Calculated properties

When magnesium thioindate (P4<sub>1</sub>22) is calculated with DD-RSH-CAM with spin-orbit coupling, the calculated DD-RSH-CAM direct–fundamental gap difference E<sub>g</sub>,dir − E<sub>g</sub> is 0.12 eV. When the Y-Cu compound YCu (Pm-3m) is calculated with r2SCAN meta-GGA, the mass density is 6.09 g/cc, the decomposition energy (negative if stable) is 20 meV atom⁻¹, the E<sub>coh</sub> per atom is 4.24 eV per atom and the DOS at the Fermi level is 0.54 per eV per atom. We ran HSE06, as a correction to r2SCAN+rVV10 on the (010) surface plane of Cu2 Hg1 S4 Si1 (Pmn2<sub>1</sub>) and found that its HSE06 E<sub>vac</sub> − E<sub>VBM</sub> at the most stable surface is 5.86 eV and its electron affinity (EA) from the HSE06 hybrid functional is 4.18 eV. We ran r2SCAN meta-GGA on FeCo5 (Cmmm) and found that its shear elastic modulus is 112 GPa and its Young's modulus E is 283 GPa. When P2 S8 Zn3 (P-4n2) is calculated with r2SCAN meta-GGA, the shear elastic modulus is 22 GPa and the Young's modulus E is 57 GPa. When the Cu-Al-Pb compound Cu<sub>24</sub>Al<sub>7</sub>Pb (Imm2) is calculated with DFT-LDA, the B<sub>0</sub> is 162 GPa. When the (211) surface plane of pyrochlore-type lanthanum zirconium oxide is calculated with band alignment in G0W0 (on r2SCAN's bands) (remark: a learned potential puts a cut that couldn't be used 0.40 J/m² lower), the electron affinity from one-shot GW is 0.76 eV. We ran r2SCAN meta-GGA on the Ti-Tl-Sn compound Ti<sub>6</sub>TlSn (Pm-3) and found that its mass density is 6.88 g/cc, its decomposition energy (negative if stable) is 9 meV atom⁻¹, its E<sub>coh</sub> per atom is 4.38 eV per atom and its DOS at the Fermi level is 0.74 per eV per atom. We ran DFT (PBEsol) on the Sr-Ir-In compound SrIrIn<sub>2</sub> (Cmcm) and found that its average volume per atom is 23 A^3/atom. We ran r2SCAN meta-GGA on antiperovskite La3AlN (Pm-3m) and found that its surface energy γ of the lowest-energy face in its most stable termination is 0.78 J/m² and its work function of the most stable termination of the lowest-energy surface is 2.71 eV. We ran r2SCAN meta-GGA on Tm<sub>5</sub>Ir<sub>4</sub>Si<sub>10</sub> (thulium iridium silicide) (P4/mbm) and found that its average volume per atom is 17 A^3/atom. When the (10-11) surface of Sr2Mg2Al15 (R-3m) is calculated with r2SCAN meta-GGA, the E<sub>vac</sub> − E<sub>F</sub> is 3.7 eV. When the (110) surface plane of L12 VRh<sub>3</sub> is calculated with r2SCAN meta-GGA, the E<sub>vac</sub> − E<sub>F</sub> is 4.3 eV. When Co in an interstitial position in SrCaZn<sub>2</sub>As<sub>3</sub> (strontium calcium zinc arsenide) (C2/m) is calculated with r2SCAN, against HSE06's band edges, the donor ionization energy is 0.35 eV and the deepest defect energy level (above the VBM or below the CBM, whichever is closer) is 0.35 eV. We ran r2SCAN meta-GGA on AlCr<sub>4</sub>S<sub>8</sub> (aluminum chromium sulfide) (F-43m) and found that its magnetic moment per atom is 0.8 μB/atom. When the Li-Pd-Sn compound Li<sub>2</sub>Pd<sub>3</sub>Sn<sub>2</sub> (R3m) is calculated with r2SCAN+rVV10, the shear elastic modulus is 41 GPa and the Young's modulus E is 108 GPa. When I in an interstitial position in ordered CdTe<sub>0.5</sub>Se<sub>0.5</sub> (P-4m2) is calculated with r2SCAN+rVV10 (remark: with the framework broken), the I–host binding energy for a single guest atom is -1.83 eV. We ran r2SCAN0 on O28 Si8 W1 Y7 (P1) and found that its calculated VBM–CBM gap is 4.4 eV. When the (110) surface plane of Zr-Pt compound Zr<sub>2</sub>Pt (I4/mcm) is calculated with r2SCAN meta-GGA, the E<sub>surf</sub> is 1.9 J/m². We ran r2SCAN meta-GGA on Bi<sub>6</sub>CoO<sub>12</sub> (bismuth cobalt oxide) (P-1) and found that its shear elastic modulus is 34 GPa and its Young's modulus E is 88 GPa. When ordered BeGeAs<sub>1.5</sub>P<sub>0.5</sub> (C2) (start: r²SCAN) is calculated with G0W0@r2SCAN, the smallest direct energy gap from single-shot GW with r²SCAN orbitals and eigenvalues is 1.89 eV and the offset of the smallest direct gap above the band gap in G0W0 starting from r2SCAN is 0.37 eV. When TlHgSe (thallium mercury selenide) (C2/m) is calculated with HSE06 hybrid DFT, the calculated minimum vertical gap between the valence and conduction bands is 1.20 eV and the calculated band gap including spin-orbit coupling is 0.78 eV. When ordered Lu<sub>2</sub>Zr<sub>1.875</sub>Ti<sub>0.125</sub>O<sub>7</sub> (Cm) is calculated with r2SCAN meta-GGA, the magnetic moment per atom is 0.0 μB/atom. We ran the study of doping limits (r2SCAN+rVV10, against HSE06's band edges) on Ge1 Se2 Sr1 (Pmc2<sub>1</sub>) and found that its n-type doping limit below the conduction band minimum is -0.16 eV, its VBM-referenced Fermi energy at the hole-doping limit is -0.10 eV and its minimum of the electron and hole doping limits is -0.16 eV. We ran r2SCAN meta-GGA on the (11-1) surface plane of La<sub>27</sub>Pt<sub>17</sub>Ge (lanthanum platinum germanide) (P1) and found that its E<sub>surf</sub> is 0.8 J/m². We ran r2SCAN meta-GGA on the (211) surface plane of MgGaAlSe<sub>4</sub> (magnesium gallium aluminum selenide) (I-4) and found that its E<sub>surf</sub> is 0.6 J/m². We ran r2SCAN meta-GGA on the (001) surface plane of B1 Fe5 Si2 (I4/mcm) and found that its ΔE<sub>ads</sub>(COOH) at the r²SCAN level is -1.54 eV, its ΔE<sub>ads</sub>(HCOO) at the r²SCAN level is -2.34 eV and its r2SCAN adsorption energy difference (COOH minus HCOO) is 0.8 eV. We ran r2SCAN meta-GGA on the (100) surface plane of Br24 Cs16 Hg7 I8 Sr1 (Cm) and found that its E<sub>surf</sub> is 0.1 J/m². We ran r2SCAN+D4 on the (101) surface of Y3ZnC3 (Pmma) and found that its E<sub>surf</sub> is 1.4 J/m². We ran r2SCAN+rVV10 on AuSi (Pnma) and found that its shear elastic modulus is 15 GPa and its Young's modulus E is 42 GPa. When SrCaSi (Pnma) is calculated with r2SCAN meta-GGA, the average volume per atom is 30 A^3/atom. Experimentally, it has a volume of 30.63 Å³/atom (diffraction). When the neutral O vacancy in plumbous oxide (P4/nmm) (O-rich) is calculated with r2SCAN meta-GGA, the formation energy E<sub>f</sub> is 3.8 eV.